DFT results

cubic sodium antimonide, [001] axis strained uniaxially by +1%
functional: hybrid DFT (HSE06)
volume: 25.9 A^3/atom
experiment: unstrained Na3Sb (P63/mmc): volume = 29.48 Å³/atom (diffraction)

Pb2GeSSe2 (Imm2, no. 44)
functional: mBEEF
volume: 26.7 A^3/atom

PbSr3O4 (Amm2, no. 38), (100) biaxial strain, ε = +3%
functional: PET-OMat-S (machine-learned potential)
volume: 18.7 A^3/atom

Cd3ZnS2Te2 (P3m1)
functional: DFT (r2SCAN)
volume: 28.5 A^3/atom